Simulation summary

With GGA-PBE, we obtain for barium hafnium sulfide (Ba₂HfS₄) (I4/mmm, No. 139) (biaxially strained by +1.5% in the (100) plane) a volume per atom of 28 A^3/atom.

Calculations on InScN2 (C2/m) with PET-OMAD-S (machine-learned potential) yield a compression modulus of 181 GPa.

Calculations on SnPb₄SeTe₄ (R3m, No. 160) with PET-OMAD-S (machine-learned potential) yield a G_H of 20.70 GPa, a VRH-averaged elastic modulus E of 53.10 GPa, a ν_H of 0.283, an isotropic aggregate V_P of 2.923 km/s, a shear sound speed (polycrystalline) of 1.609 km/s and an elastic Debye temperature θ_D of 168.3 K.

Calculations on indium scandium sulfide (InScS₃) (P6₃/mmc, No. 194) with MACE-MPA-0 (machine-learned potential) (remark: without LO-TO splitting) yield a highest optical phonon frequency at Γ of 388 cm-1.

Calculations on InGaNSb (P3m1, No. 156) (under biaxial strain of +3% in the (0001) plane, other dimensions fixed) with GGA-PBE (remark: doubtful) yield a Fermi-surface average of v_F of 4.003 10⁵ m/s.

With GGA-PBE, we obtain for LaNi2Si2 (I4/mmm) a minimum optical phonon frequency ω_min at the Γ point (imaginary modes negative) of 92.12 cm-1.

Calculations on mullite-type Bi₂Al₄O₉ (+2% uniaxial strain parallel to [010]) with r²SCAN yield a volume per atom of 12 A^3/atom. When unstrained Bi2Al4O9 (Pbam) is measured, the volume is 11.87 Å³/atom (diffraction).

With MACE-MPA-0 (machine-learned potential), we obtain for orthorhombic InS (Pnnm) a compression modulus of 30 GPa.

Calculations on In₃Ga₂BN₆ (P3m1, No. 156) (at p = 7.5 GPa) with GGA-PBE (remark: doubtful: the gap is so narrow that the bands may be inverted) yield an effective mass of electrons of 0.08 mₑ.

Calculations on ordered Sn₀.₅Ge₀.₅S₂ (P4̄2₁m, No. 113) with GGA-PBEsol (remark: without LO-TO splitting) yield a highest optical phonon frequency at Γ of 370 cm-1.

With GGA-PBE, we obtain for In₂NAs (P3m1, No. 156) (biaxially strained by +0.75% in the (0001) plane) a volume per atom of 22 A^3/atom.

Calculations on SnSiO4 (P21/c) (at 4 GPa) with HSE06@PBE yield a calculated energy band gap of 4.2 eV.

With PBE+D3(BJ), we obtain for NbSSe (P-6m2) (-0.75% biaxial strain in the (0001) plane) an a-axis lattice constant of 3.333 Å, a length of lattice vector c of 23.82 Å, a theoretical density of 5.912 g/cc, an average nearest-neighbour interatomic distance of 2.522 Å, a shortest Se–X distance (X in the first shell) of 2.576 Å and a longest Se–neighbour distance in the first coordination sphere of 2.577 Å.

With LDA, we obtain for niobium tungsten silicide (NbW₂Si₆) (C222, No. 21) (+3% uniaxial deformation along [100], cell otherwise fixed) a N(E) within ~0.2 eV of E_F of 0.257 states/eV per atom.

Calculations on a two-dimensional (2D) nanosheet of Mo₃S₄Se₂ with r²SCAN (remark: doubtful) yield an electron affinity (EA) of 4.5 eV.

Calculations on indium phosphide (InP) (P6₃mc, No. 186) (constrained to the InAs lattice) with PBE0 yield a calculated energy band gap of 1.5 eV. Experiment gives InP (P63mc) a band gap of 1.42 eV (nanostructure, 300 K, photoluminescence).